DFT results

Y2Si2O7 in P21/m, -2% uniaxial strain along [100]; PBEsol; atomic volume 13 A^3/atom [measured: unstrained Y2Si2O7 (P21/m): volume 12.79 Å³/atom (diffraction)]
ordered Ba0.5Sr0.5HfO3 in Cmmm; PBEsol; enthalpy of formation -3.5 eV atom⁻¹